Computed values

Calculations on Ca2AuO2I [R-3m] with r²SCAN yield an average volume per atom of 22 Å^3/atom. Calculations on antifluorite rubidium(I) oxide with r2SCAN+D4 yield an average volume per atom of 25 Å^3/atom. In the lab, it shows a volume of 25.52 Å³/atom (diffraction). Calculations on MnSnGe [I4mm, no. 107] (spins parallel) with LDA (remark: doubtful) yield an average volume per atom of 16 Å^3/atom. Calculations on scandium(III) hydride (ScH3) [R-3c, no. 167] (at 10 GPa) with r²SCAN yield an average volume per atom of 9 Å^3/atom. With r²SCAN, we obtain for Ga6NP5 [P3m1, no. 156] an average volume per atom of 19 Å^3/atom. Calculations on ReTe2 [P-6m2] with rev-vdW-DF2 yield an average volume per atom of 27 Å^3/atom. With r²SCAN, we obtain for Li2Ga2SiS6 [Cc, no. 9] an average volume per atom of 21 Å^3/atom. Calculations on Cr4CoNiB4 [Pmmm, no. 47] (+1% biaxial strain in the (100) plane) with r²SCAN yield an average volume per atom of 9 Å^3/atom. With HSE06, we obtain for Ti3Te2Se [R32] an average volume per atom of 19 Å^3/atom. With LDA, we obtain for LaCoGe [P4/nmm, no. 129] an average volume per atom of 19 Å^3/atom. In experiments on it, the volume is 20.60 Å³/atom (diffraction). Calculations on CoPd5 [R32] (at 3 GPa) with MEAM (force field) yield an average volume per atom of 14 Å^3/atom. Calculations on Cd2Sn2SiO8 [C2/m, no. 12] (at 5 GPa) with PBEsol yield an average volume per atom of 12 Å^3/atom. Calculations on ordered Si0.4Ge0.6 [R3m, no. 160] (at 4.5 GPa) with GFN1-xTB (tight binding) yield an average volume per atom of 22 Å^3/atom. With HSE06, we obtain for Cu2CaGeS2Se2 [C2, no. 5] an average volume per atom of 22 Å^3/atom. Calculations on Nb6Mo5Ti [Immm, no. 71] with PBEsol yield an average volume per atom of 16 Å^3/atom. Calculations on Cd2Hg2SeTe3 [P3m1, no. 156] with vdW-DF3-opt2 yield an average volume per atom of 34 Å^3/atom. Calculations on Ag3PO4 [P-43n] (+0.75% biaxial strain in the (001) plane) with PBEsol yield an average volume per atom of 13 Å^3/atom. When unstrained Ag3PO4 (P-43n) is measured, the volume is 13.68 Å³/atom (diffraction). Calculations on PbCdSe2 [P3m1, no. 156] (at 2 GPa) with SevenNet-l3i5 (machine-learned potential) yield an average volume per atom of 33 Å^3/atom. With optPBE-vdW, we obtain for ZnAl2SiN4 [I-42m] an average volume per atom of 11 Å^3/atom. Calculations on Cu2MoCl6 [R-3, no. 148] (+0.75% biaxial strain in the (0001) plane) with rev-vdW-DF2 yield an average volume per atom of 22 Å^3/atom. Calculations on PuSn [Fm-3m, no. 225] with MACE-MPA-0 (machine-learned potential) (remark: not the ground state) yield an average volume per atom of 32 Å^3/atom. Calculations on Ba3Zn2Sn4 [C2/m, no. 12] (+2% biaxial strain in the (001) plane) with r²SCAN yield an average volume per atom of 34 Å^3/atom. With PBEsol, we obtain for SrPd2O6 [P-31m, no. 162] an average volume per atom of 14 Å^3/atom. Calculations on Ru4IrCo [P3m1, no. 156] (-2.4% uniaxial strain along [11-20]) with BEEF-vdW yield an average volume per atom of 13 Å^3/atom.